First-principles data

GW (G0W0 from PBEsol) predicts that rhombohedral BaSrHf₂O₆ [No. 160] (lattice parameters set to BaSrTi₂O₆ values) has a theoretical minimum vertical band gap of 5.507 eV.
GW (G0W0 from PBE) gives BaPbAsI [Pmm2] a theoretical minimum vertical band gap of 1.679 eV.
HSE06@PBE predicts that a 2D form of MoSSe has a theoretical minimum vertical band gap of 2.262 eV.
PBE gives tetragonal Hf₂ZrTiO₈ [No. 111] a theoretical minimum vertical band gap of 3.525 eV.
HSE06@PBE predicts that ilmenite NaBiO3 [R-3] has a theoretical minimum vertical band gap of 2.516 eV.
PBEsol predicts that rhombohedral sodium bismuth sulfide [No. 166] has a theoretical minimum vertical band gap of 1.545 eV. Experiment gives NaBiS2 (alloy, Fm-3m) a band gap of 1.4 eV (nanostructure, optical absorption).
r2SCAN gives Ba2SrHf3O9 [Cmmm] (at 20 GPa) a theoretical minimum vertical band gap of 4.493 eV.
r2SCAN gives orthorhombic hafnium oxide [No. 29] (-1.5% (001) biaxial strain) a theoretical minimum vertical band gap of 5.041 eV. Experiment gives unstrained HfO2 (monoclinic, P21/c) a smallest direct gap of 5.61 eV (powder, 300 K, diffuse reflectance).
GW (G0W0 from PBE) predicts that trigonal InGaN₂ [No. 156] has a theoretical minimum vertical band gap of 0.605 eV. When In0.5Ga0.5N (alloy, wurtzite, P63mc) is measured, the band gap is 1.75 eV (film, 295 K, optical absorption).
PBEsol predicts that La2PbHfO6 [R-3] has a theoretical minimum vertical band gap of 2.607 eV.
PBE0 predicts that 1T-hafnium diselenide [No. 164] (-2% (0001) biaxial strain) (remark: doubtful: the step to a band edge, which was taken from another method's bands, may not hold here) has a theoretical minimum vertical band gap of 2.554 eV. As measured, unstrained HfSe2 (1T, P-3m1) has a smallest direct gap of 2.02 eV (reflectivity).
PBE0@PBE gives SnGeSiN4 [Cm] a theoretical minimum vertical band gap of 3.020 eV.
GW (G0W0 from PBE) predicts that tetragonal zirconia (under 3 GPa pressure) has a theoretical minimum vertical band gap of 5.692 eV. In experiments on ZrO2 (tetragonal, P42/nmc), the smallest direct gap is 5.87 eV (film, nanostructure, 5 nm layers in Al2O3 nanolaminate, Al2O3 absorption subtracted, optical transmission and reflection).
PBEsol predicts that a 2D form of zirconium disulfide has a theoretical minimum vertical band gap of 1.626 eV.
PBEsol gives tetragonal KLaSn₂O₆ [No. 123] (+2.25% [110]/[001] shear strain) a theoretical minimum vertical band gap of 2.108 eV.
PBE0@PBE gives SnGeSi2O8 [Pm] (+2.4% uniaxial strain along [001], other dimensions held) a theoretical minimum vertical band gap of 4.745 eV.